Calculated properties

r2SCAN meta-GGA predicts that HAlO2 in Pmn21 has a mean atomic volume of 7.1 Å^3/atom. When it is measured, the volume is 7.05 Å³/atom (diffraction).
DFT (PBEsol) predicts that HfZr2SnO8 in Amm2 (+4.5% shear strain between [001] and [100]) has a strain energy of 0.219 meV per atom and a tangential stress of 0.675 GPa.
DFT-LDA gives hexagonal copper monoselenide (+1.2% equibiaxial strain in (0001)) a DOS within ~0.4 eV of E$_F$ of 0.335 states/eV per atom, a strain energy of 3.755 meV per atom and an average in-plane stress (σ$_{xx}$ + σ$_{yy}$)/2 (tensile > 0) of 2.630 GPa.
revTPSS gives CdHgSeTe in R3m (remark: doubtful: it includes the strain energy of another functional's geometry) an E$_f$ of -0.28 eV/atom.